DFT results

crystal, symmetry, case, functional, remark, result, observed
CO, Pnma, at 2 GPa, HSE06+D3, doubtful, hole mass (harmonic mean over directions) 3.664 m_e, -
SrNbF6, Fm-3m, -2.4% uniaxial strain along [110], r²SCAN, -, density 2.893 g/cm³; mean distance to the nearest neighbour 2.034 Å; shortest distance from F to its first shell of neighbours 1.980 Å; longest distance from F to its first shell of neighbours 1.981 Å; mean transverse strain 1.056 %, -
HfWTi2Si4, Pmm2, -, r²SCAN, -, volume 15.4 Å³/atom, -
Ti2Re2S7Te, Pm, on the lattice of W2Re2S7Te, rVV10, -, bulk modulus 51 GPa, -
ordered NaGaSe0.5Te1.5, Fmm2, on the lattice of In2Ga2SeTe3, HSE, -, calculated smallest direct gap 1.432 eV, -
LuCu6Se8, Fm-3m, -, PET-OMat-S (machine-learned potential), -, volume 26.6 Å³/atom, -
Ti2ZrTaW4Si4, Amm2, -, r²SCAN, -, energy of formation -0.46 eV/atom, -
AgInOS, P21/c, on the lattice of AgGaOS, evGW0@r2SCAN, -, reflectance at 589 nm 22.47 %; refractive index at 589 nm 2.788; extinction coefficient at 589 nm 0.186; refractive index at 193 nm 2.120; extinction coefficient at 193 nm 1.660, -
NbFeSb, P63mc, -, GGA-PBEsol, -, density 9.029 g/cm³; mean distance to the nearest neighbour 2.510 Å; lattice constant a 4.186 Å; lattice constant c 6.556 Å; mean distance from the Nb site to its 14 nearest neighbours 3.007 Å, -
AlNbO4, P2/c, -, GGA-PBEsol, -, lowest optical phonon at the zone centre (negative if imaginary) 153.8 cm⁻¹; mean electronic relative permittivity 5.046; long-wavelength refractive index (mean over directions) 2.246, -
C4H16B5NO11, P1, -, HSE06+D3, -, longest distance from B to its first shell of neighbours 1.477 Å, -
RaSr2Pb6As6, P-31m, -, MS0, -, energy of formation -0.42 eV/atom, -
C4H24Cl2N8NiO8Se4, P-1, on the lattice of C4H24Cl2N8NiO8S4, HSE, -, net moment 0.04 μB/atom, -
HfAu2, I4/mmm, -, GGA-PBEsol, -, density of states within about 0.2 eV of the Fermi level 0.484 states/eV per atom; mean Fermi velocity 3.008 10⁵ m/s, -
COS, R3m, at 1.5 GPa, r2SCAN+D3(BJ), without LO-TO splitting, top optical phonon 2050 cm-1, "COS (R3m): highest zone-centre phonon = 2004 cm⁻¹ (film, 65 K, infrared transmission at normal incidence)"
PdAuCu3In, P3m1, -, PET-OMat-S (machine-learned potential), -, elastic constant C11 185.6 GPa; elastic constant C12 105.6 GPa; elastic constant C13 79.53 GPa; elastic constant C33 207.6 GPa; elastic constant C44 17.18 GPa, -
Sr3GeO5, P-43m, -, RS-DDH, -, calculated smallest direct gap 4.854 eV, -
GeCO4, I-4, -, HSE, -, calculated smallest direct gap 7.517 eV; shear modulus (Hill average) 43.81 GPa; Young's modulus (Hill average) 107.6 GPa; elastic constant C11 132.3 GPa; elastic constant C12 -1.35 GPa; elastic constant C13 56.96 GPa, -
ScAl3BN5, Cm, -, SCAN, doubtful: it includes the strain energy of another functional's geometry, energy of formation -1.42 eV/atom, -
Hf5Zn3, P4/mmm, -2% biaxial strain in the (001) plane, GGA-PBEsol, -, "density of states within about 0.2 eV of the Fermi level 0.637 states/eV per atom; mean in-plane stress, positive in tension -1.404 GPa", -
Mg3P2, C2/m, -, HSE, doubtful: two programs disagree under PBEsol, energy of formation -0.73 eV/atom, "Mg3P2 (cubic, Ia-3): formation enthalpy = -466 kJ/mol"
YPo, R-3m, -, GGA-PBEsol, -, energy of formation -0.99 eV/atom, -
C4H5N3O5, P-1, -, RS-DDH, -, calculated band gap 4.94 eV, -
ordered HgPbS0.5Se1.5, P3m1, -, HSE, -, calculated band gap 0.90 eV, -
Sc2TiSbO6, R3, -, MACE-MPA-0 (machine-learned potential), -, energy of formation -2.88 eV/atom, -
WC, P4/nmm, +2.25% biaxial strain in the (100) plane, r²SCAN, -, volume 10.8 Å³/atom, unstrained WC (P-6m2): volume = 10.32 Å³/atom (diffraction)
Sr2Ni4Mg3Zn3, P2/m, -, r²SCAN, -, energy of formation -0.12 eV/atom, -
NbW4Co5, P4/mmm, -, r2SCAN-L, -, calculated band gap 0.00 eV, -
ZrTi2Pt2NiGe3, Cm, -, GGA-PBEsol, -, volume 17.1 Å³/atom, -
MoSe2, R-3m, -, LDA, -, energy of formation -0.47 eV/atom, "MoSe2 (P63/mmc): formation enthalpy = -234.2 kJ/mol, or -0.8091 eV/atom (powder, 298.15 K, fluorine-combustion calorimetry)"
4H-ZnS, P63mc, "-3% uniaxial strain along [1-100], other dimensions held", B3PW91, -, calculated band gap 3.61 eV, "unstrained ZnS (4H, P63mc): band gap = 3.85 eV"
C9H5N, P-1, +1.5% biaxial strain in the (001) plane, HLE16, doubtful, mean electron mass 3.53 m_e, -